r2SCAN gives Y3PtAl3Ge2 (P-62m) a V/N of 19.8 Å³ per atom.
r2SCANh predicts that Mg15HgZn8Se16S8 (P1) has a V/N of 23.9 Å³ per atom.
In experiments on Se1 V1 (P63/mmc), the volume is 16.59 Å³/atom (diffraction). r2SCAN predicts that Se1 V1 (Fm-3m) (nonmagnetic calculation) has a V/N of 16.5 Å³ per atom.
As measured, Al1 Na3 P2 (Ibam) has a volume of 22.63 Å³/atom (diffraction). r2SCAN+rVV10 predicts that Al1 Na3 P2 (Ibam) has a V/N of 22.0 Å³ per atom.
r2SCAN predicts that Ba1 Ni1 Sr1 (C2/m) has a V/N of 41.1 Å³ per atom.
r2SCAN+D4 gives Hf2SiAsTe2 (P-4m2) a V/N of 23.2 Å³ per atom.
r2SCAN predicts that Al1 Ir3 Sc2 (P-3m1) has a V/N of 15.4 Å³ per atom.
r2SCAN gives LaIr5Si2 (Immm) a V/N of 16.2 Å³ per atom.
r2SCAN+U gives Mg1 O7 V3 (Pnma) a V/N of 12.0 Å³ per atom.
r2SCAN gives N4 Y3 Zr1 (C2/m) a V/N of 13.8 Å³ per atom.
r2SCAN predicts that Mn2 Ni1 S4 (Fd-3m) has a V/N of 16.9 Å³ per atom.
r2SCANh predicts that As12 Be8 P3 Sb1 Sn8 (C2) has a V/N of 22.0 Å³ per atom.
r2SCAN gives B2 Ru1 Y1 (Pnma) a V/N of 12.4 Å³ per atom.
r2SCAN0 gives Mo1 O28 Sc8 Si7 (Cm) a V/N of 11.6 Å³ per atom.
r2SCAN predicts that As2 Ba1 Mn2 (I4/mmm) has a V/N of 23.4 Å³ per atom.
HSEsol predicts that BaAgSF (P4/nmm) has a V/N of 20.3 Å³ per atom.
r2SCAN+rVV10 gives AgCuCdSnSe4 (I-4) a V/N of 25.8 Å³ per atom.
Experimentally, YF3 (Pnma) has a volume of 11.96 Å³/atom (diffraction). r2SCAN gives orthorhombic YF3 (Pnma) a V/N of 12.0 Å³ per atom.
In the lab, In1 O4 Ta1 (P2/c) shows a volume of 11.98 Å³/atom (diffraction). r2SCAN predicts that In1 O4 Ta1 (Pbcn) has a V/N of 11.9 Å³ per atom.
r2SCAN+rVV10 predicts that Ga2 S2 Te1 (I41md) has a V/N of 25.4 Å³ per atom.
r2SCAN+rVV10 gives Fe1 La2 N3 (Immm) a V/N of 14.8 Å³ per atom.
r2SCAN predicts that Al1 N32 Zr31 (Pm-3m) has a V/N of 12.0 Å³ per atom.
r2SCAN gives TmPtCuSi2 (P4/nmm) a V/N of 16.2 Å³ per atom.
In the lab, BaY2PdO5 (P4/mbm) shows a volume of 13.78 Å³/atom (diffraction). HSEsol gives BaY2PdO5 (P4/mbm) a V/N of 13.4 Å³ per atom.
r2SCAN gives Co1 Cu1 Zr1 (Cmcm) a V/N of 14.5 Å³ per atom.
Measurements on F8 K2 Re1 (Pnma) find a volume of 14.98 Å³/atom (diffraction). r2SCAN+rVV10 gives F8 K2 Re1 (Pnma) a V/N of 13.7 Å³ per atom.
When Al4 C4 Si1 (P63mc) is measured, the volume is 11.20 Å³/atom (298 K, diffraction). r2SCAN gives Al4 C4 Si1 (Pnma) a V/N of 11.2 Å³ per atom.
r2SCAN+rVV10 predicts that Ag1 Ga2 (P4/mmm) has a V/N of 17.6 Å³ per atom.
HSE06+D3 gives Al2 Sr1 Te4 (I422) a V/N of 30.9 Å³ per atom.
r2SCAN+rVV10 gives Ag1 Al1 Mg2 Se4 (I-42m) a V/N of 25.1 Å³ per atom.
When Mo2NiB2 (Immm) is measured, the volume is 10.23 Å³/atom (diffraction). r2SCAN predicts that Mo2NiB2 (Immm) has a V/N of 10.2 Å³ per atom.
HSE06 predicts that Ca1 O3 Sb1 (P21/c) has a V/N of 13.3 Å³ per atom.